DFT results

PBEsol run on Sr2YScNi4Zn2 in C222 (remark: without LO-TO splitting) finished: highest Γ-point phonon frequency = 220 cm^-1
r²SCAN run on SrNiF6 in R-3m, at 16 GPa (remark: without LO-TO splitting) finished: highest Γ-point phonon frequency = 707 cm^-1
SevenNet-l3i5+D3(BJ) (machine-learned potential) run on KN3 (potassium azide) in P4/mmm (remark: without LO-TO splitting) finished: highest Γ-point phonon frequency = 2201 cm^-1; vs expt.: KN3 (I4/mcm): highest zone-centre phonon = 2002 cm⁻¹ (infrared)
r²SCAN run on InBiTa2O8 (indium bismuth tantalum oxide) in P-1, +0.8% equibiaxial strain in (001) (remark: without LO-TO splitting) finished: highest Γ-point phonon frequency = 874 cm^-1
PBEsol run on TiTa3Si2 in Fmm2 (remark: without LO-TO splitting) finished: highest Γ-point phonon frequency = 444 cm^-1
PBEsol run on sphalerite-type cadmium selenide, +3% strain along the [110] axis, no transverse cell relaxation (remark: without LO-TO splitting) finished: highest Γ-point phonon frequency = 160 cm^-1; vs expt.: unstrained CdSe (zincblende, F-43m): zone-centre TO phonon = 169 cm⁻¹ (300 K)
r2SCAN+D3(BJ) run on BiSBr (bismuth sulfide bromide) in P2_1/m, +1.6% biaxial strain parallel to (100), zero out-of-plane strain (remark: without LO-TO splitting) finished: highest Γ-point phonon frequency = 272 cm^-1; vs expt.: BiSBr (Pnma): highest zone-centre phonon = 287 cm⁻¹ (at room temperature, by Raman spectroscopy, on crystals)
LDA run on SrSc2TiO6 (strontium scandium titanium oxide) in P-3m1 (remark: without LO-TO splitting) finished: highest Γ-point phonon frequency = 805 cm^-1
r²SCAN run on TaZrN (tantalum zirconium nitride) in P4/nmm (remark: without LO-TO splitting) finished: highest Γ-point phonon frequency = 485 cm^-1
PBEsol run on β-tellurium trioxide, ε_[0001] = +3%, uniaxial (remark: without LO-TO splitting) finished: highest Γ-point phonon frequency = 769 cm^-1
HSE06 run on intermetallic Ru2Ga3 in I4/mmm (remark: without LO-TO splitting) finished: highest Γ-point phonon frequency = 248 cm^-1
HSE06 run on intermetallic AuIn2 in Fm-3m (remark: without LO-TO splitting) finished: highest Γ-point phonon frequency = 117 cm^-1
r²SCAN run on beta′-molybdic oxide, +4.5% [010]/[001] shear strain (remark: without LO-TO splitting) finished: highest Γ-point phonon frequency = 1030 cm^-1; vs expt.: unstrained MoO3 (Pnma): highest zone-centre phonon = 1004 cm⁻¹ (298 K, b_u Mo-O1 stretch, infrared spectroscopy)
r²SCAN run on Sn2SSe in I4_1/amd (remark: without LO-TO splitting) finished: highest Γ-point phonon frequency = 162 cm^-1
MACE-MPA-0 (machine-learned potential) run on Ga3BN3As in P3m1 (remark: without LO-TO splitting) finished: highest Γ-point phonon frequency = 712 cm^-1
PET-MAD-S 1.6 (machine-learned potential) run on CaWO4 (calcium tungsten oxide) in I4_1/a, +1.12% [110]/[001] shear strain (remark: without LO-TO splitting) finished: highest Γ-point phonon frequency = 934 cm^-1; vs expt.: unstrained CaWO4 (scheelite, I41/a): highest zone-centre phonon = 912 cm⁻¹ (single crystal, Raman, Ag mode)